{"compound": "tetragonal Sc₃Pd₂Ni", "space_group": "P4/mmm, #123", "system": "-3% uniaxial strain along [110]", "method": "r2SCAN+SOC", "density of states within about 0.2 eV of the Fermi energy [states/eV per atom]": 0.589, "stress along the uniaxial loading direction (positive for tension) [GPa]": -3.641}
{"compound": "CaZn3O4", "space_group": "R3m", "method": "GGA-PBEsol", "cell volume per atom [Å^3/atom]": 13.0}
{"compound": "tetragonal Sr₂NbSnO₆", "space_group": "I4/m, #87", "method": "r2SCAN+rVV10", "density of states within about 0.2 eV of the Fermi energy [states/eV per atom]": 0.700}
{"compound": "ScCuSe2", "space_group": "Pnma", "method": "TPSSh", "computed Eg [eV]": 1.55}
{"compound": "tetragonal HfTiSn", "space_group": "I4mm, #107", "method": "r2SCAN+SOC", "cell volume per atom [Å^3/atom]": 20.0}
{"compound": "monoclinic Ti₂Mo₂C₃", "space_group": "C2/m, #12", "method": "HISS", "computed Eg [eV]": 0.00}
{"compound": "orthorhombic Ag₂HgPbS₂Se₂", "space_group": "Fmm2, #42", "method": "r²SCAN", "heat of formation [eV per atom]": -0.21}
{"compound": "rutile CrO2", "space_group": "P42/mnm", "method": "r²SCAN", "remark": "not the ground state", "cell volume per atom [Å^3/atom]": 9.5, "experiment": "volume = 9.50 Å³/atom (diffraction)"}
{"compound": "trigonal In₂Ga₂S₃Se", "space_group": "P3m1, #156", "system": "at 3 GPa", "method": "rVV10", "lowest zone-center optical phonon frequency (negative if imaginary) [cm⁻¹]": 28.32}
{"compound": "tetragonal NaAgCdSnO₄", "space_group": "I4̄, #82", "method": "SevenNet-l3i5 (machine-learned potential)", "G_Hill [GPa]": 15.74, "Young's modulus (Voigt–Reuss–Hill average) [GPa]": 43.88, "second-order elastic constant C11 [GPa]": 79.74, "second-order elastic constant C12 [GPa]": 69.99, "second-order elastic constant C13 [GPa]": 58.49, "second-order elastic constant C33 [GPa]": 86.20}
{"compound": "Au2Zn", "space_group": "Cmc21", "system": "on the lattice of Au2Al", "method": "HSE", "density of states within about 0.2 eV of the Fermi energy [states/eV per atom]": 0.299}
{"compound": "BaLaZn2Si2", "space_group": "P-3m1", "method": "vdW-DF", "cell volume per atom [Å^3/atom]": 26.1}
{"compound": "ScInW2O8", "space_group": "P-3m1", "system": "at 4 GPa", "method": "r²SCAN", "lattice parameter a [Å]": 5.754, "c [Å]": 6.907, "density [g/cm³]": 5.497, "mean NN distance [Å]": 1.872, "smallest first-neighbour distance of oxygen [Å]": 1.740, "first-shell O bond distance (max.) [Å]": 1.782}
{"compound": "tetragonal YLuNb₂O₈", "space_group": "I4̄, #82", "method": "r²SCAN", "computed Eg [eV]": 4.29}
{"compound": "rock-salt CaO", "space_group": "Fm-3m", "system": "+1.8% shear strain between [110] and [001]", "method": "r2SCAN+D4", "computed direct band gap [eV]": 4.539, "experiment": "unstrained CaO (NaCl type, Fm-3m): smallest direct gap = 6.88 eV (single crystal, 2 K, direct gap at X point)"}
{"compound": "orthorhombic Na₃VS₂Se₂", "space_group": "Fmm2, #42", "method": "r²SCAN", "CBM effective mass [m_0]": 1.07}
{"compound": "orthorhombic CdIn₂GeSb₂As₂", "space_group": "Fmm2, #42", "method": "r²SCAN", "transverse acoustic velocity vT in polycrystalline form [km/s]": 2.116, "Debye temperature from elastic wave velocities [K]": 226.0}
{"compound": "monoclinic Gd₂In₂Se₅S", "space_group": "Cm, #8", "method": "r2SCAN+D3(BJ)", "net magnetic moment μ [μ_B/atom]": 1.40}
{"compound": "cubic Cs₂SrCdCl₆", "space_group": "Fm3̄m, #225", "method": "r²SCAN", "lattice parameter a [Å]": 10.91, "density [g/cm³]": 3.471, "mean NN distance [Å]": 2.890}
{"compound": "ScGa2AlN4", "space_group": "Cmmm", "system": "+1% biaxial strain in the (010) plane", "method": "r²SCAN", "lowest zone-center optical phonon frequency (negative if imaginary) [cm⁻¹]": 115.1}
{"compound": "tetragonal HgZn₄Te₅", "space_group": "I4̄m2, #119", "method": "Stillinger-Weber (force field)", "lowest zone-center optical phonon frequency (negative if imaginary) [cm⁻¹]": 35.97}
{"compound": "monoclinic Cu₂ZnICl₃", "space_group": "Cm, #8", "method": "HSE", "computed Eg [eV]": 3.03}
{"compound": "cubic In₃GaBi₄", "space_group": "P4̄3m, #215", "method": "r²SCAN", "heat of formation [eV per atom]": -0.06}
{"compound": "tetragonal FeNiP", "space_group": "P4/nmm, #129", "method": "r2SCAN+SOC", "density of states within about 0.2 eV of the Fermi energy [states/eV per atom]": 0.439, "max. atomic spin moment ms [μB]": 1.809, "magnitude of the largest atomic orbital magnetic moment [μB]": 0.043}
{"compound": "trigonal Cd₃SSe₂", "space_group": "P31m, #157", "method": "r2SCAN0", "cell volume per atom [Å^3/atom]": 27.4}
{"compound": "rhombohedral NbZrSnSe₆", "space_group": "R3, #146", "method": "rVV10", "cell volume per atom [Å^3/atom]": 26.1}
{"compound": "orthorhombic Ba₄PCl₅", "space_group": "Immm, #71", "method": "HSE", "computed Eg [eV]": 2.36}
{"compound": "Ag3TiF7", "space_group": "R3m", "system": "+2% uniaxial strain along [11-20], other dimensions held", "method": "r²SCAN", "mean NN distance [Å]": 2.063, "smallest first-neighbour distance of fluorine [Å]": 1.918, "first-shell F bond distance (max.) [Å]": 1.982}
{"compound": "orthorhombic NbTiMo₄", "space_group": "Cmm2, #35", "method": "r²SCAN", "density [g/cm³]": 9.049, "mean NN distance [Å]": 2.712, "lattice parameter a [Å]": 3.175, "b [Å]": 4.530, "c [Å]": 13.39, "mean Ti-site bond distance (CN = 8) [Å]": 2.744}
{"compound": "trigonal Ga₂SeS", "space_group": "P3m1, #156", "method": "r2SCAN+D3(BJ)", "lowest zone-center optical phonon frequency (negative if imaginary) [cm⁻¹]": 20.19}
{"compound": "orthorhombic Hf₂ZrTiN₄", "space_group": "Pmmm, #47", "method": "HSE", "cell volume per atom [Å^3/atom]": 11.1}
{"compound": "hexagonal Ti₆InGe", "space_group": "P6̄m2, #187", "method": "HISS", "cell volume per atom [Å^3/atom]": 16.6}